I3OSb [C2/m]; r2SCAN+D3(BJ); volume 31 Å³/atom
C30H36Br2N2O4 [P-1], at 0.5 gigapascals; rVV10 (remark: doubtful: the cell isn't fully relaxed); calculated band gap 1.6 eV
alpha-CF4 [C2/c]; HSE06+D3; lattice constant a 8.541 Å; lattice constant b 4.304 Å; lattice constant c 8.371 Å; density 2.175 g/cm³; mean distance to the nearest neighbour 1.326 Å; β of the conventional cell 119.1 ° [experiment: a = 8.435, b = 4.32, c = 8.48 Å (diffraction, on the paper's own axes)]
Ag2IrMn3 [Pm], (001) plane strained biaxially by -3%; CHGNet 0.3.0 (machine-learned potential) (remark: doubtful); energy relative to the unstrained cell 8.583 meV/atom; mean in-plane stress, positive in tension -2.411 GPa